When FeB (Pnma) is measured, the formation enthalpy is -71.2 kJ/mol (orthorhombic). Within PW91, beta-FeB in Pnma (remark: doubtful: it includes the strain energy of another functional's geometry) is found to have a formation energy of -0.38 eV/atom.

Experiment gives Ge2Bi2Te5 (P-3m1) a formation enthalpy of -210 kJ/mol (powder, 298 K, EMF of concentration cells). Within PBEsol, monoclinic Ge2Bi2Te5 in Cm is found to have a formation energy of -0.10 eV/atom.

Within PBE, tetragonal Zn4ZrP2As2 in P4/mmm is found to have a formation energy of -0.28 eV/atom.

Within r²SCAN+rVV10, monoclinic NbMo2WS3Se5 in Pm (remark: doubtful: it includes the strain energy of another functional's geometry) is found to have a formation energy of -0.87 eV/atom.

Experimentally, HfO2 (P21/c) has a formation enthalpy of -1113 kJ/mol, or -3.845 eV/atom (monoclinic, 298 K). Within RPBE, monoclinic HfO2 in P2_1/c (remark: doubtful: it includes the strain energy of another functional's geometry) is found to have a formation energy of -3.35 eV/atom.

Within PET-OMat-S (machine-learned potential), chalcopyrite In0.5Ga0.5P is found to have a formation energy of -0.32 eV/atom.

Measurements on LiI (Fm-3m) find a formation enthalpy of -270.41 kJ/mol, or -1.4013 eV/atom (298.15 K). Within PBE, hexagonal LiI is found to have a formation energy of -1.35 eV/atom.

SnSiO4 in C2221 was studied in PBEsol (remark: doubtful: it includes the strain energy of another functional's geometry), where its formation energy equals -2.12 eV/atom.

ScHgGaO4 in R3m was studied in SevenNet-0 (machine-learned potential), where its formation energy equals -1.97 eV/atom.

LuNi4P2 in P42/mnm was studied in PBEsol, where its formation energy equals -0.91 eV/atom.

Experimentally, Na4SiO4 (P-1) has a formation enthalpy of -507.25 kcal/mol (298 K, crystalline, from the elements). triclinic Na4SiO4 in P-1 was studied in LAK (remark: doubtful: it includes the strain energy of another functional's geometry), where its formation energy equals -2.35 eV/atom.

Within PBEsol+D3(BJ), GaBAl6N8 in Pm (remark: doubtful: it includes the strain energy of another functional's geometry) is found to have a formation energy of -1.25 eV/atom.

Within r2SCAN, rhombohedral BeSiP2 in R3m (remark: doubtful: it includes the strain energy of another functional's geometry) is found to have a formation energy of -0.37 eV/atom.

Within WC, monoclinic Sc4AlInN6 in Pm (remark: doubtful: it includes the strain energy of another functional's geometry) is found to have a formation energy of -1.50 eV/atom.

Within PBE, monoclinic Be4Zn6SeS3Te6 in Pm is found to have a formation energy of -0.51 eV/atom.

monoclinic Pb6Te2SeS3 in C2/m was studied in PET-OMAD-S (machine-learned potential), where its formation energy equals -0.47 eV/atom.

In the lab, AlCu (C2/m) shows a formation enthalpy of -0.206 eV/atom (298 K). AlCu in R-3m was studied in LDA (remark: doubtful: it includes the strain energy of another functional's geometry), where its formation energy equals -0.12 eV/atom.

Within PET-OMAD-S (machine-learned potential), orthorhombic Zr3ScB2C4 in Amm2 is found to have a formation energy of -0.71 eV/atom.

rhombohedral Al2CS in R3m was studied in PBE (remark: doubtful: it includes the strain energy of another functional's geometry), where its formation energy equals 0.05 eV/atom.

Within r2SCAN, MnBiSbTe4 in R3m (remark: doubtful: it includes the strain energy of another functional's geometry) is found to have a formation energy of -0.28 eV/atom.

tetragonal ZrTaC2 in P4/mmm was studied in PBE, where its formation energy equals -0.81 eV/atom.

Within MACE-MPA-0+D3(BJ) (machine-learned potential), CdZn5S4TeSe in Cm is found to have a formation energy of -0.71 eV/atom.

In the lab, NaTaO3 (orthorhombic perovskite, Pnma) shows a formation enthalpy of -1378 kJ/mol (powder, 298 K, oxide melt solution calorimetry with thermochemical cycle). Within optB88-vdW, tetragonal NaTaO3 in P4/mbm (remark: doubtful: it includes the strain energy of another functional's geometry) is found to have a formation energy of -2.94 eV/atom.

Within MACE-MPA-0+D3(BJ) (machine-learned potential), In6Te2Se3S in Cm is found to have a formation energy of -0.43 eV/atom.

AgCu in C2/m was studied in PBEsol, where its formation energy equals 0.09 eV/atom.

Experiment gives BaCO3 (witherite, Pnma) a formation enthalpy of -1216.3 kJ/mol (298 K). Within MACE-MPA-0 (machine-learned potential), monoclinic BaCO3 in C2/m is found to have a formation energy of -2.42 eV/atom.

Within PET-OMat-S (machine-learned potential), orthorhombic PdNiInSb in Pmn2_1 is found to have a formation energy of -0.29 eV/atom.

rhombohedral ScSbSe2Te in R3m was studied in LDA (remark: doubtful: it includes the strain energy of another functional's geometry), where its formation energy equals -0.84 eV/atom.

In experiments on Al2O3 (α, R-3c), the formation enthalpy is -1675.7 kJ/mol. theta-Al2O3 in C2/m was studied in PBEsol+D3 (remark: doubtful: it includes the strain energy of another functional's geometry), where its formation energy equals -3.11 eV/atom.

monoclinic Ti5Ni2PdSi8 in Pm was studied in PBEsol, where its formation energy equals -0.61 eV/atom.

tetragonal TaSn2GeO8 in I-42m was studied in PBE, where its formation energy equals -1.80 eV/atom.

La4Pt4Bi3Sb in P-43m was studied in PBEsol, where its formation energy equals -1.05 eV/atom.